Calculated properties

MgSiO₃ (space group Ibam)
functional: PBEsol
CBM effective mass: 0.49 m_0

Al₆N₅P (space group P31m), +2.4% biaxial strain in the (0001) plane
functional: r2SCAN
total energy per atom referenced to zero strain: 15.89 meV atom⁻¹
average in-plane stress (tensile positive): 8.898 GPa

Ce₃CoSn (space group Pm3̄m)
functional: mBEEF
D(E) averaged from about 0.2 eV below to about 0.2 eV above EF: 2.416 states/eV per atom
spin polarization around the Fermi energy: 79.97 %
largest on-site spin moment: 0.964 Bohr magnetons

ordered AlP₀.₂₅As₀.₇₅ (space group R3m)
functional: PET-OMAD-S (machine-learned potential)
remark: without LO-TO splitting
maximum zone-center phonon frequency (no LO-TO splitting): 430 cm⁻¹

Cu₂NbAs₂ (space group P3̄m1)
functional: r2SCAN
theoretical density: 7.557 g/cm³
mean nearest-neighbour distance: 2.440 Å
lattice constant a: 3.813 Å
lattice parameter c: 6.455 Å
mean distance d_avg of the 6 nearest atoms from the Nb site: 2.691 Å

W2S (space group P4/nmm), on the lattice of Nb2S
functional: HSE06+D3(BJ)
D(E) averaged from about 0.2 eV below to about 0.2 eV above EF: 0.650 states/eV per atom

ordered Al₀.₂₅In₀.₇₅P (space group P4̄3m)
functional: PBEsol
remark: without LO-TO splitting
maximum zone-center phonon frequency (no LO-TO splitting): 393 cm⁻¹

ordered Ta₀.₅Nb₀.₅Pt (space group C2/m)
functional: r2SCAN
formation energy per atom: -0.68 eV per atom

BaZrSb₂O₈ (space group P3̄m1)
functional: PBEsol+D3(BJ)
lowest zone-center optical phonon frequency (negative if imaginary): -74.13 cm⁻¹
average high-frequency dielectric constant: 3.729
polarization-averaged long-wavelength refractive index: 1.931
optical anisotropy Δn (ne − no): -0.036

In₆PAs₅ (space group C222)
functional: r2SCAN
average volume per atom: 28.0 Å³/atom

Ba2Se3S (space group P1)
functional: MACE-MPA-0 (machine-learned potential)
polycrystalline shear modulus in the Voigt-Reuss-Hill approximation: 10.26 GPa
VRH Young's modulus: 27.72 GPa
ν (Hill average): 0.351
polycrystalline longitudinal sound velocity: 3.150 km/s
shear sound speed (polycrystalline): 1.510 km/s
ΘD (elastic): 156.9 K

MnP-type NiSi (space group Pnma), -1% uniaxial strain along [100]
functional: r²SCAN+rVV10
average volume per atom: 11.8 Å³/atom
measured: unstrained NiSi (Pnma): volume 12.15 Å³/atom (diffraction)

IrPTe (space group Pmn2₁)
functional: PET-OMat-S+D3(BJ) (machine-learned potential)
formation energy per atom: -0.52 eV per atom

Rh₂Bi₂SeS (space group P2₁)
functional: r2SCAN
average volume per atom: 20.5 Å³/atom

Ge₂C (space group I4̄m2)
functional: TPSS
D(E) averaged from about 0.2 eV below to about 0.2 eV above EF: 0.051 states/eV per atom

TlAsF₄ (space group C2)
functional: AFQMC
cohesion energy: 3.565 eV per atom

Fe₂CoGe (space group F4̄3m)
functional: HSE06
formation energy per atom: -0.08 eV per atom

MgNiO₂ (space group I4₁/amd)
functional: AM05
remark: not the ground state; doubtful
average volume per atom: 9.0 Å³/atom

LaTi2Al4 (space group I4/mmm)
functional: PBEsol
D(E) averaged from about 0.2 eV below to about 0.2 eV above EF: 0.998 states/eV per atom
polycrystalline shear modulus in the Voigt-Reuss-Hill approximation: 48.32 GPa
VRH Young's modulus: 122.6 GPa
C11: 144.2 GPa
C12: 72.04 GPa
C13: 67.69 GPa

B₂Al₄N₅As (space group P3m1)
functional: PBEsol
remark: without LO-TO splitting
maximum zone-center phonon frequency (no LO-TO splitting): 1096 cm⁻¹

SrCuIn2Ge (space group I4mm)
functional: HSE06
remark: without LO-TO splitting
maximum zone-center phonon frequency (no LO-TO splitting): 217 cm⁻¹

CaAuAs (space group P6̄m2), +4.5% uniaxial strain along [1-100], other dimensions held
functional: optPBE-vdW
remark: without LO-TO splitting
maximum zone-center phonon frequency (no LO-TO splitting): 148 cm⁻¹

MgTiCuZn (space group F4̄3m)
functional: r2SCAN
D(E) averaged from about 0.2 eV below to about 0.2 eV above EF: 0.485 states/eV per atom
average electron speed at the Fermi level: 4.657 10⁵ m/s

NiCuIn4 (space group P4/mmm)
functional: r²SCAN+rVV10
computed band-gap energy: 0.00 eV